At the r²SCAN level, Ni9RuAl2 in P4/mmm, no. 123 shows a field gradient Vzz (Ru) of 1.25 ×10²¹ V/m², a field gradient's asymmetry (Ru) of 0.00, a quadrupole coupling size (Ru) of 13.9 MHz, a highest NQR line (Ru) of 4.18 MHz and a field gradient Vzz (Al) of 0.01 ×10²¹ V/m².

According to HSE, C6H14ClEuN10O7 in P-1, no. 2 has a theoretical least direct gap of 2.19 eV.

According to r²SCAN, HoRhIn5 in P4/mmm, no. 123 has a states at the Fermi level of 0.29 per eV per atom.

According to r2SCAN+rVV10, Ag2BiAlSe4 in Pmn21 has a distance to the next valence band of 0.00 eV.

At the r²SCAN level, Nb4GaC2 in R-3m, no. 166 shows a shear modulus of 95.3 GPa, a Young's modulus of 247 GPa, a Poisson ratio of 0.29, a density of 7.69 g/cm³, a hydrostatic bulk modulus of 200 GPa and a universal anisotropy index of 0.63.

At the r²SCAN level, Pd4In3Al in P4/mmm, no. 123 shows a plasma frequency of 7.20 eV, a rms Fermi velocity of 10.4 ×10⁵ m/s, a resistivity times mean free path of 10.1 ×10⁻¹⁶ Ω m², a lowest plasma frequency of 6.64 eV, a highest plasma frequency of 7.46 eV and a resistivity times mean free path along best axis of 9.27 ×10⁻¹⁶ Ω m².

At the r²SCAN level, Mg3RuRh2Ga3 in P-62m, no. 189 shows an electrons per atom (filled shells, Ru 4d) of 7.7, a band centre from the Fermi level (filled shells, Ru 4d) of -2.02 eV, an electrons per atom (filled shells, Rh 4d) of 8.7, a band centre from the Fermi level (filled shells, Rh 4d) of -2.29 eV, an electrons per atom (filled shells, Ga 4s) of 1.3 and a band centre from the Fermi level (filled shells, Ga 4s) of -6.75 eV.

At the r²SCAN level, LaAg in Cmcm, no. 63 shows a volume of 28.7 Å³/atom. When LaAg (Pm-3m) is measured, the volume is 26.58 Å³/atom (diffraction).

At the HSE level, CsKGeTeS2 in C2/m, no. 12 shows a theoretical least direct gap of 2.64 eV, a theoretical band gap with spin-orbit coupling of 2.32 eV and a theoretical least direct gap with spin-orbit coupling of 2.46 eV.

At the r²SCAN level, Sc2Pt2Ge3 in Cmcm, no. 63 shows a reflectance (450 nm) of 49 %, a reflectance (550 nm) of 48 %, a reflectance (633 nm) of 52 % and a reflectance (650 nm) of 52 %.

At the r²SCAN level, Ca6Al3Si8N18 in P1, no. 1 shows an elastic constant (C45) of 18.1 GPa, an elastic constant (C46) of 5.8 GPa and an elastic constant (C56) of 8.3 GPa.

At the r²SCAN level, La2GdMg3Ir2Pd in Amm2, no. 38 shows a formation energy of -0.66 eV/atom.